| Formula | Symmetry | Case | Method | Remark | Result | lab value |
|---|---|---|---|---|---|---|
| Sc5In3N8 | Pmm2, No. 25 | uniaxial strain ε = +0.8% along [010] | PET-OMat-S (machine-learned potential) | - | average volume per atom 12.1 Å³/atom | - |
| γ-triphosphorus pentanitride | Imm2, No. 44 | under biaxial strain of +1.2% in the (001) plane | GGA-PBEsol | - | CBM effective mass 0.77 m_e | - |
| SnBiSbS4 | - | two-dimensional structure | GGA-PBEsol | - | lowest zone-centre optic mode frequency (negative when imaginary) 35.31 cm-1 | - |
| Ag2AuSn | Fm-3m, No. 225 | - | MACE-MPA-0 (machine-learned potential) | - | lowest zone-centre optic mode frequency (negative when imaginary) 72.00 cm-1 | - |
| wurtzite zinc selenide | - | under biaxial strain of +1.5% in the (0001) plane | WC | - | hole effective mass mh* harmonically averaged over directions 0.208 m_e | unstrained ZnSe (F-43m): hole mass = 0.6 m_e (density-of-states) |
| TiW | Cmmm | +1% biaxial strain in the (001) plane | GGA-PBEsol | - | average DOS within approximately ±0.2 eV of the Fermi level 1.319 states/eV per atom; average band velocity magnitude at EF 4.191 10⁵ m/s; strain energy 2.698 meV atom⁻¹; direction-averaged in-plane stress σip (positive for tension) 3.008 GPa | - |
| Sb3N5 | Cmcm, No. 63 | uniaxial strain ε = -1.2% along [001] | AM05 | doubtful: the gap is so narrow that the bands may be inverted | CBM effective mass 0.09 m_e | - |
| HfTa3Si4 | Pm, No. 6 | - | WC | - | average DOS within approximately ±0.2 eV of the Fermi level 0.482 states/eV per atom | - |
| InGaAl2O6 | Cm, No. 8 | - | PW91 | - | theoretical band-gap energy 2.22 eV | - |
| alpha-PbO2-type titanium dioxide | - | uniaxial strain ε = +2% along [010] | GFN1-xTB (tight binding) | doubtful | CBM effective mass 5.12 m_e | unstrained TiO2 (anatase, I41/amd): electron mass = 1 m_e (approximate) |
| wurtzite cadmium telluride | - | - | MACE-MPA-0 (machine-learned potential) | - | average volume per atom 36.9 Å³/atom | CdTe (F-43m): volume = 34.01 Å³/atom (diffraction) |
| MgSnO2 | Pmm2, No. 25 | Pmm2 ordering, 67% unlike pairs | r2SCAN+D3(BJ) | - | density 4.392 g/cc; nearest-neighbor distance averaged over all atoms 2.033 angstrom; unit-cell parameter a 5.451 angstrom; lattice parameter b 5.457 angstrom; cell parameter along the c axis 8.897 angstrom | - |